Calculated properties

## ordered PtGe0.5Si0.5 (space group #31), sheared by +3.6% between the [001] and [100] axes
MS2 results
electronic DOS in a window of about ±0.2 eV centered on the Fermi energy: 0.236 states/eV per atom

## InAlSb2 (space group P-4m2), -1.5% biaxial strain in the (001) plane
GGA-PBE results
remark: without LO-TO splitting
highest Γ-point phonon frequency: 306 cm-1

## Hf3Zr3Al6C10 (space group #164)
SevenNet-l3i5 (machine-learned potential) results
mean atomic volume: 12.2 Å³/atom

## V4Ni4GeSi3 (space group Pm)
r²SCAN results
electronic DOS in a window of about ±0.4 eV centered on the Fermi energy: 0.747 states/eV per atom

## GdOBr (gadolinium oxide bromide) (space group #129), (001)-plane biaxial strain: -1%
SevenNet-l3i5+D3(BJ) (machine-learned potential) results
mean atomic volume: 20.4 Å³/atom

## MoWB8 (space group C2/m), -1.2% uniaxial strain along [001]
PET-MAD-S 1.6 (machine-learned potential) results
E_strained − E_unstrained: 2.932 meV atom⁻¹
tension-positive uniaxial stress: -9.326 GPa

## Mg3PAs (space group #25)
PET-OMat-S (machine-learned potential) results
bulk modulus K: 48 GPa

## CoF2 (cobaltous fluoride) (space group #136)
PBE+U results
largest single-site spin moment (m_max): 2.684 Bohr magnetons
expt.: ordered moment 2.57 μB (for Co, at a low temperature)